Computed values

Compound & Symmetry & Case & Method & Remark & Result & measured \\
\hline
tetragonal WZrN$_{2}$ & P4/mmm, No. 123 & - & DFT-PBE & - & density of states within about 0.2 eV of the Fermi level 0.557 states/eV per atom; mean Fermi velocity 6.078 10⁵ m/s & - \\
MoSeTe & - & 2D slab, in-plane uniaxial ε = -1.2%, ⊥ shortest lattice translation & DFT-PBE & - & calculated smallest direct gap 1.207 eV & - \\
monoclinic SnGe$_{2}$Si$_{3}$N$_{8}$ & Pm, No. 6 & -1.2% isotropic strain within the (010) plane & DFT (r2SCAN) & - & energy relative to the unstrained cell 4.339 meV/atom; mean in-plane stress, positive in tension -4.900 GPa & - \\
tetragonal Co$_{7}$Ru & P4/mmm, No. 123 & - & DFT-PBEsol & - & density 9.925 g/cm³; mean distance to the nearest neighbour 2.456 Å; lattice constant a 3.512 Å; lattice constant c 6.968 Å; mean distance from the Ru site to its 12 nearest neighbours 2.494 Å & - \\
tetragonal SnTaSr$_{2}$O$_{6}$ & P4/mmm, No. 123 & - & DFT-PBE & - & formation energy -2.5 eV/atom & - \\
tetragonal Pd$_{5}$CoFe$_{2}$ & P4/mmm, No. 123 & +1.5% isotropic strain within the (100) plane & DFT-PBE & - & net magnetic moment 1.2 μB/atom & - \\
rhombohedral ZnMg$_{3}$O$_{4}$ & R-3m, No. 166 & uniaxial strain ∥ [11-20]: +1%, transverse dimensions constant & DFT-PBE & - & lowest optical phonon at the zone centre (negative if imaginary) 109.5 cm⁻¹ & - \\
orthorhombic Hf$_{2}$Ba$_{2}$O$_{5}$S & Pmmm, No. 47 & - & PBE0@PBE & - & calculated smallest direct gap 4.419 eV & - \\
AlBPSb & R3m & on the lattice of GaBPSb & HSE06@PBE & - & calculated band gap 1.4 eV & - \\
B2 NiAl & Pm-3m & -1% biaxial strain in the (001) plane & MACE-MPA-0 (machine-learned potential) & - & volume 12 Å³/atom & unstrained NiAl (Pm-3m): volume = 11.96 Å³/atom (diffraction) \\
cubic Co$_{2}$Hf & Fd-3m, No. 227 & at a pressure of 6 GPa & DFT (LDA) & without LO-TO splitting & highest zone-center phonon frequency 359 cm-1 & - \\
rutile SnO2 & P42/mnm & at 6 GPa & LAK & doubtful: it includes the strain energy of another functional's geometry & enthalpy relative to the P6222 structure -857.1 meV/atom & - \\
cubic magnesia & Fm-3m, No. 225 & +1% isotropic strain within the (001) plane & DFT-PBE & - & hole mass (harmonic mean over directions) 0.848 m_e; energy relative to the unstrained cell 1.694 meV/atom; mean in-plane stress, positive in tension 2.792 GPa & - \\
CuPt-ordered GaInAs$_{2}$ & - & +4.5% isotropic strain within the (0001) plane & PBE+D3(BJ) & - & volume 27 Å³/atom & - \\
PtNi2 & Immm & -1% uniaxial strain along [100] & DFT-PBEsol & - & lattice constant a 2.605 Å; lattice constant b 3.582 Å; lattice constant c 7.744 Å; density 14.36 g/cm³; mean distance to the nearest neighbour 2.540 Å; shortest distance from Pt to its first shell of neighbours 2.552 Å & - \\
orthorhombic PZT 50/50 & Pmm2, No. 25 & -2.25% isotropic strain within the (001) plane & SCAN & doubtful & mean electron effective mass 0.52 m_e & - \\